First-principles data

Calculations on ordered Ta1.5Nb0.5O3 in P-1, no. 2 (uniaxial strain ε = +1.2% along [100]) with DFT-r2SCAN yield a volume of 13.8 Å³ per atom. Calculations on Na2SO4 in Cmcm with DFT-PBEsol yield a volume of 12.5 Å³ per atom. Measurements on Na2SO4 (Cmcm) find a volume of 12.57 Å³/atom (diffraction). Calculations on WRhNiAg in P4mm, no. 99 with PET-OMat-S (machine-learned potential) yield a volume of 14.5 Å³ per atom. With GFN1-xTB (tight binding), we obtain for GaB4NP4 in R3m a volume of 12.7 Å³ per atom. With SevenNet-l3i5+D3(BJ) (machine-learned potential), we obtain for GeSiO4 in Fdd2 a volume of 15.1 Å³ per atom. With HSE03, we obtain for ZrRu6Si5 in Cmmm a volume of 13.0 Å³ per atom. With DFT-PBEsol, we obtain for NpNi2 in R-3m, no. 166 (uniaxial strain ε = +0.5% along [0001]) a volume of 13.9 Å³ per atom. Experimentally, unstrained NpNi2 (Fd-3m) has a volume of 14.90 Å³/atom (diffraction). Calculations on Sr2FeIr4Ge3 in P-4m2, no. 115 (uniaxial strain ε = -1.5% along [110]) with PET-OMat-S (machine-learned potential) yield a volume of 18.8 Å³ per atom.